Computed values

Crystal	Symmetry	Functional	Result	measured
bismuth orthotantalate	Pnna, No. 52	HSE	computed min. direct gap 4.49 eV; computed band gap including spin-orbit coupling 4.19 eV; computed smallest direct gap including spin–orbit coupling (SOC) 4.19 eV	BiTaO4 (phase not stated): band gap = 2.6 eV; BiTaO4 (P-1): band gap = 3.06 eV (powder, UV-vis diffuse reflectance)
Al₂ZnPd₅	Pbam, No. 55	r²SCAN	intensity reflection coefficient at 450 nm 56 %; intensity reflection coefficient at 550 nm 64 %; intensity reflection coefficient at 633 nm 67 %; intensity reflection coefficient at 650 nm 67 %	-